When Ra2ZnSi (space group P6_3/mmc) is calculated with isotropic Eliashberg theory in PBEsol, the superconducting temperature by isotropic Eliashberg theory is 0.0 K.
When LaPd2Ge2 (space group I4/mmm) is calculated with r²SCAN, the calculated band gap is 0.00 eV. When it is measured, the band gap is 0 eV (a metal, no gap).
When La3PdBr3 (space group I4_132) is calculated with a learned potential, at 300 K with vibrations, on a structure that the potential relaxed and DFT didn't, the volume at 300 K with vibrations by a learned potential is 31.86 Å³ per atom.
We ran r²SCAN on KHoIn7 (space group P4/mmm) and found that its volume is 27.9 Å³/atom.
When TaVO5 (space group Cmcm) is calculated with LDA, the strongest infrared line is 739 cm⁻¹, the strength of the strongest infrared line is 4138 km/mol per formula unit, the strength per volume of all the infrared lines is 144.31 km/mol per Å³, the share of the strongest infrared line in the strength of all is 25 % and the highest vibration at Γ, without the longitudinal shift is 1067 cm⁻¹.
We ran r2SCAN+rVV10, harmonic on CsSnCl3 (caesium tin chloride) (space group R3m) and found that its lowest optical phonon at Γ (negative if imaginary) by r2SCAN is 30 cm⁻¹, its highest phonon at Γ without the LO shift by r2SCAN is 116 cm⁻¹, its lowest phonon among the waves that double the cell (negative if imaginary) by r2SCAN is -40 cm⁻¹, its most imaginary phonon (negative, or 0 if there is none) by r2SCAN is -40 cm⁻¹ and its top of the phonon spectrum by r2SCAN is 267 cm⁻¹.
We ran r²SCAN on TiSi5N8 (space group I-4) and found that its energy of formation is -1.18 eV/atom.
When YSiCl (space group P-3m1) is calculated with r2SCAN+rVV10, the share of sunlight that a flat surface absorbs is 49 %, the plasmonic quality −ε1/ε2 at 633 nm is 0.02 and the reflectance at 633 nm is 52 %.